Simulation summary

Formula & Symmetry & observed & Theory & Cell volume per atom [Å³/atom] \\
\hline
NiU3O10 & P-1 & - & r2SCAN+U & 14.4 \\
Ho$_2$PtCu$_3$Si$_4$ & P$\bar{4}$m2, No. 115 & - & DFT (r2SCAN) & 15.8 \\
Pt8In2Si & P4/mmm & - & DFT (r2SCAN) & 16.0 \\
BeCN$_2$ & P4$_1$2$_1$2, No. 92 & - & DFT-PBE & 16.2 \\
LiMnPO$_4$·6H$_2$O & R3, No. 146 & - & r2SCAN+U+rVV10 & 8.1 \\
YAgGe & P-62m & - & DFT (r2SCAN) & 20.6 \\
AuPS$_4$ & C2/c, No. 15 & AuPS4 (P-1): volume 26.50 Å³/atom (diffraction) & r2SCAN+rVV10 & 25.6 \\
Mg$_4$Ni$_3$O$_8$ & I4/mmm, No. 139 & - & r2SCAN+U & 9.6 \\